First-principles data

DFT-PBEsol run on BaAg3Al5 (Cmcm) finished: volume = 20.5 Å³ per atom
DFT (r2SCAN) run on NdGa3(BO3)4 (R32) finished: r2SCAN phonon thermal conductivity in the a direction at 300 K from Boltzmann transport theory = 4.85 W/m·K, phonon thermal conductivity along b at 300 K from r²SCAN Boltzmann transport calculations = 4.85 W/m·K, κL along c at 300 K (r2SCAN-BTE) = 5.51 W/m·K, phonon mean-free-path at a normalised accumulated thermal conductivity of 0.5 at 300 K (Peierls–Boltzmann equation, r²SCAN) = 14.0 nm, κL (avg., isotopically pure, 300 K, r2SCAN-BTE) = 5.15 W/m·K, 4-phonon to total scattering rate ratio for heat-carrying modes (phonon BTE, r2SCAN, 300 K) = 17.7 %
DFT (r2SCAN) run on Ag2GaAlTe4 (I-4), (102) facet finished: surface energy = 0.34 J/m2
DFT (r2SCAN) run on TaAl2 (Pnma), (012) surface finished: work function = 4.30 eV
HSE06+D3 run on LaTeCl (Pnma) finished: calculated direct gap Eg^dir = 1.42 eV, crystallographic density Dx = 6.20 g/cc, ΔE vs. competing phases = -29 meV/atom
phonons at Γ and the response to a field (r2SCAN) run on Rb2Mg2S3 (C2/m) finished: εs (AMSET input) = 9.0, ħω_po = 23 meV
r2SCANh run on stannite-type copper magnesium tin selenide finished: ΔHf = -0.67 eV/atom
r2SCAN+U run on Li4Mn2Ti3V3O16 (P1) finished: net magnetic moment μ = 0.00 μ_B/atom
DFT (r2SCAN) run on Zr2GeTe (R3m) finished: majority-minus-minority spin polarisation of the current = 0.00 %, lowest intraband plasma frequency over all polarization directions = 0.74 eV, free-carrier plasma frequency along the direction where it is highest = 1.05 eV, ρλ product = 173.4 10⁻¹⁶ Ω m², best-axis resistivity scaling figure of merit ρ0 × λ = 144.4 10⁻¹⁶ Ω m², resistivity–mean free path product along the least favorable axis = 289.6 10⁻¹⁶ Ω m²
Boltzmann equation in r2SCAN, with Ra's mass set to 87.6 run on Ra2BaO3 (P-3m1), temperature: 300, mass of: Ra, mass: 87.6 finished: mean relative phonon linewidth at 300 K (BTE, r2SCAN, one element's mass changed) = 12.85 %
DFT (r2SCAN) run on NiGeF6 (R-3) finished: modulus of rigidity (G) = 41 GPa, Young's modulus (Y) = 93 GPa
Boltzmann equation in r2SCAN run on Ag3MgF6 (P2_1/c) finished: r2SCAN Boltzmann-equation mean phonon linewidth relative to frequency at 300 K = 12.60 %
DFT (r2SCAN) run on Ni3Sn7 (Im-3m), (110) facet, without spin polarization finished: surface energy = 0.40 J/m2
Boltzmann equation in r2SCAN run on RbBS2 (R-3c) finished: r2SCAN Boltzmann-equation mean phonon linewidth relative to frequency at 300 K = 20.00 %
DFT (r2SCAN) run on Y2HfN2 (Immm) finished: volume = 16.5 Å³ per atom
DFT (r2SCAN) run on ScCu4Sn (F-43m) finished: ΔHf = -0.20 eV/atom
phonons at Γ and the response to a field (r2SCAN) run on NaZn(SO4)F (C2/c) finished: ħω_po = 29 meV
DFT (r2SCAN) run on Zn3BeS4 (I-42m) finished: B0 = 83 GPa
DFT (r2SCAN) run on MgSiO3 (Pbcn) finished: modulus of rigidity (G) = 70 GPa, Young's modulus (Y) = 174 GPa; vs experiment: shear modulus 63 GPa (protoenstatite, 298 K, isotropic average); MgSiO3 (phase not stated): Young's modulus 90 GPa (ceramic)
DFT (r2SCAN) run on Ba3In2P4 (C2/c), (100) facet finished: surface energy = 0.50 J/m2
DFT (r2SCAN) run on In2GaS4 (Fd-3m) finished: ΔHf = -0.67 eV/atom
DFT (r2SCAN) run on Ru2GeP (P2_1/c), (011) facet finished: surface energy = 1.67 J/m2
DFT (r2SCAN) run on Hf5VSi4 (P4/m), (210) facet finished: surface energy = 2.31 J/m2
r2SCAN+rVV10 run on CuGa3P2Se2 (Fmm2), (100) facet finished: surface energy = 0.77 J/m2
hybrid DFT (HSE06) run on dilithium tungstate (Fd-3m) finished: ΔHf = -2.24 eV/atom; vs experiment: Li2WO4 (hexagonal, R-3): formation enthalpy -1603.7 kJ/mol (298 K)
r2SCAN+rVV10 run on BaMg2Bi2 (P-3m1) finished: modulus of rigidity (G) = 25 GPa, Young's modulus (Y) = 61 GPa
r2SCAN+rVV10 run on Zr2ON2 (C2/m) finished: crystallographic density Dx = 6.21 g/cc, ΔE vs. competing phases = 48 meV/atom, cohesive energy Ec = 7.28 eV/atom
derived from AMSET without the carriers' screening of phonons (r2SCAN's bands fitted to HSE06's, with spin-orbit coupling), and from the phonons' Boltzmann equation (r2SCAN) run on FeAsTe (P21/c) finished: dimensionless figure of merit at 600 K, optimised over electron concentration, with the phonon thermal conductivity scaled from 300 K = 0.453
DFT (r2SCAN) run on Ti2MnB2 (P4/mbm) finished: modulus of rigidity (G) = 196 GPa, Young's modulus (Y) = 462 GPa
DFT (r2SCAN) run on aluminum orthoarsenate (P3_121), (01-11) facet finished: surface energy = 1.04 J/m2
DFT (r2SCAN) run on ω-IrCu2Al7 finished: width of the energy window where the principal components of Re ε differ in sign = 0.00 eV, CIELAB chroma = 1, color coordinate L* = 82, colour coordinate a* = -1, colour coordinate b* = -1, lowest principal plasma energy = 2.54 eV
r2SCAN+rVV10 run on LiGaSi2O6 clinopyroxene (C2/c) finished: volume = 10.1 Å³ per atom; vs experiment: volume 10.13 Å³/atom (diffraction)